Calculated properties

We ran r²SCAN+SOC on SnCa8GeP2 in I4/mmm (at a pressure of 1 GPa) and found that its V/N is 28.9 Å3/atom.

We ran PBEsol+DMFT on ZnNiO2 in Pmmm and found that its calculated bandgap energy is 3.38 eV.

We ran mTASK on PbGe in Cm (at 3 GPa) and found that its density of states within about 0.2 eV of the Fermi energy is 0.145 states/eV per atom.

We ran DFT (r2SCAN) on TiZrAs2O in C2/m (remark: without LO-TO splitting) and found that its highest Γ-point phonon frequency is 589 cm^-1.

When Cd3MgTe2SSe in Pm is calculated with optB88-vdW (remark: doubtful: it includes the strain energy of another functional's geometry), the energy of mixing ΔE_mix (reference states: MgCd3S3Se and MgCd3Te3Se, both in space group Pm) is 0.007 meV per atom.

We ran DFT-PBEsol on wurtzite ZnTe in P63mc and found that its V/N is 27.9 Å3/atom. Experiment gives it a volume of 27.59 Å³/atom (diffraction).

We ran hybrid DFT (HSE06) on MgBaSe2 in Cmcm and found that its calculated direct band gap is 3.043 eV.

When ZrIn2Cl6 in P-3m1 is calculated with rVV10, the lowest zone-center optical phonon frequency (negative if imaginary) is -38.42 cm^-1.

When PtV4 in R-3m is calculated with DFT (r2SCAN), the phonon contribution to the basal-plane electrical resistivity at 300 K is 30.69 micro-ohm cm, the c-axis electron-phonon resistivity at 300 K is 26.35 micro-ohm cm, the EPC constant λ is 0.470 and the conduction-electron mean free path at 300 K is 3.828 nm.

We ran r²SCAN+rVV10 on PtTeCl2 in P-1 (remark: doubtful) and found that its directional harmonic mean hole mass ⟨1/m_h*⟩⁻¹ is 1.291 m_0.

When CuCa2 in I4/mmm is calculated with DFT (LDA), the V/N is 25.5 Å3/atom.

When NiPtSi in P3m1 (uniaxial strain ε = +3.6% along [1-100]) is calculated with DFT (r2SCAN), the density of states within about 0.2 eV of the Fermi energy is 0.388 states/eV per atom, the free-carrier plasma energy averaged over all directions is 5.363 eV, the bulk resistivity × MFP, directional mean is 11.31 10⁻¹⁶ Ω m², the strain-induced change in total energy is 9.473 meV per atom and the uniaxial stress σ (positive in tension) is 6.090 GPa.

When AlAu4Hf in Cmmm is calculated with HSE03, the V/N is 17.5 Å3/atom.

We ran DFT-PBEsol on CoFe3MnSc in R3m and found that its density of states within about 0.4 eV of the Fermi energy is 0.956 states/eV per atom, its spin polarization near E_F is 5.45 %, its isotropic shear modulus μ (Hill approximation) is 81.67 GPa, its Hill-averaged Young's modulus is 209.9 GPa, its highest Γ-point phonon frequency of the simulation cell is 393.9 cm^-1 and its max. atomic spin moment m_s is 3.357 μB.

When VRh7 in Fm-3m is calculated with DFT-PBEsol, the enthalpy of formation is -0.19 eV atom⁻¹.

We ran PET-OMAD-S+D3(BJ) (machine-learned potential) on Cs2SnCl2I2 in I4/mmm and found that its bulk modulus B is 18 GPa.